Computed values

Li2TaSbO6 (#148) by MACE-MPA-0 (machine-learned potential) (remark: without LO-TO splitting) → top optical phonon 813 cm⁻¹
LiNi3Cu3Sn (#38) by SevenNet-0 (machine-learned potential) (remark: without LO-TO splitting) → top optical phonon 369 cm⁻¹
CuInCr4S8 (#216) by MACE-MPA-0 (machine-learned potential) (remark: without LO-TO splitting) → top optical phonon 359 cm⁻¹
Ti4GeC3 (#215) by MACE-MPA-0 (machine-learned potential) (remark: without LO-TO splitting) → top optical phonon 489 cm⁻¹
YCd4SbO4 (#123) by PBE (remark: without LO-TO splitting) → top optical phonon 450 cm⁻¹
wurtzite MgTe (#186) by PBEsol (remark: without LO-TO splitting) → top optical phonon 261 cm⁻¹
TlInAsBr (#69) by PET-OMat-S (machine-learned potential) (remark: without LO-TO splitting) → top optical phonon 205 cm⁻¹
GaN, 2D sheet by GFN1-xTB (tight binding) (remark: without LO-TO splitting) → top optical phonon 542 cm⁻¹
PbSi2N4 (Cc) by PBE (remark: without LO-TO splitting) → top optical phonon 986 cm⁻¹
BaSc2ZrO6 (#155) by MACE-MPA-0 (machine-learned potential) (remark: without LO-TO splitting) → top optical phonon 704 cm⁻¹
SnCd6SeTe6 (#8) by PET-OMAD-S (machine-learned potential) (remark: doubtful; without LO-TO splitting) → top optical phonon 143 cm⁻¹
SiO2 (#74) by CHGNet 0.3.0 (machine-learned potential) (remark: without LO-TO splitting) → top optical phonon 1211 cm⁻¹ [experiment: SiO2 (P42/mnm): highest zone-centre phonon 966.2 cm⁻¹ (Raman)]